Simulation summary

Task: estimate the r2SCAN+SOC result for Te4W3 (P6_3/m, no. 176).
Answer: volume 25 Å³ per atom

Task: estimate the MACE-MPA-0 (machine-learned potential) result for GeNSc2 (P6_3/mmc, no. 194).
Answer: volume 15 Å³ per atom

Q: What does PBEsol+D3(BJ) give for ordered ZnS0.5Se0.25Te0.25 (Pm, no. 6)?
A: The volume is 21 Å³ per atom.

Task: estimate the GGA-PBEsol result for Br4Cl2Cs2Ti (I4/mmm, no. 139).
Answer: volume 32 Å³ per atom

Q: What does HISS give for CrMoV2 (Cmmm, no. 65) (remark: doubtful: it relaxed to a cell whose proportions differ from the given one's by over 8%)?
A: The volume is 13 Å³ per atom.

Q: What does DFT-LDA give for Sb2Zn (Pna2_1, no. 33)?
A: The volume is 30 Å³ per atom.

Q: What does optB88-vdW give for Pb2MgSSe2 (Imm2) (+1.5% uniaxial strain along [100])?
A: The volume is 27 Å³ per atom.

Q: What does HSE give for HfTaNi4Si4 (Cmmm) (at 15 GPa)?
A: The volume is 12 Å³ per atom.

Task: estimate the DFT-LDA result for IrTa2Ti (P4_2/mmc, no. 131).
Answer: volume 16 Å³ per atom

Task: estimate the SevenNet-l3i5 (machine-learned potential) result for Ca4O5Pb (I4/m, no. 87).
Answer: volume 15 Å³ per atom

Q: What does r²SCAN give for Ba2F2GeTe2 (P-4m2, no. 115)?
A: The volume is 29 Å³ per atom.

Task: estimate the r²SCAN result for Pb3SSeTe (C2/m, no. 12).
Answer: volume 30 Å³ per atom

Task: estimate the HISS result for Cu3La2Pt (Pmm2, no. 25).
Answer: volume 22 Å³ per atom

Q: What does PBEsol0 give for ilmenite-type O3SnZn?
A: The volume is 11 Å³ per atom.

Task: estimate the AM05 result for GaPt2Sc (I-4m2, no. 119).
Answer: volume 16 Å³ per atom

Task: estimate the GGA-PBEsol result for BeSTe2Zn2 (P6_3mc, no. 186).
Answer: volume 23 Å³ per atom

As measured, unstrained GeS2 (Fdd2) has a volume of 24.82 Å³/atom (diffraction).
Task: estimate the r²SCAN result for GeS2 (Fdd2, no. 43) (uniaxially strained by +0.8% along [010]).
Answer: volume 28 Å³ per atom

Q: What does HSE give for ordered SnSi1.5Ge0.5C2 (P3m1, no. 156) (uniaxially strained by -0.5% along [11-20])?
A: The volume is 14 Å³ per atom.

Q: What does HSE06+D3(BJ) give for ZrSnS2Te2 (P3m1) (+0.75% uniaxial strain along [11-20])?
A: The volume is 25 Å³ per atom.

Q: What does GGA-PBEsol give for Cd2TaTi (P4/mmm, no. 123)?
A: The volume is 18 Å³ per atom.

Q: What does r2SCAN+rVV10 give for In2N6Sc3Y (P-3m1, no. 164)?
A: The volume is 12 Å³ per atom.

Task: estimate the r²SCAN result for ordered Hf0.5Zr0.5O2 (Pc, no. 7) ((001) biaxial strain, ε = -1%).
Answer: volume 11 Å³ per atom

Task: estimate the PET-OMat-S (machine-learned potential) result for FeMnSi8 (Cmmm, no. 65).
Answer: volume 15 Å³ per atom

Q: What does GGA-PBEsol give for WMnCoGa (I4/mmm)?
A: The volume is 12 Å³ per atom.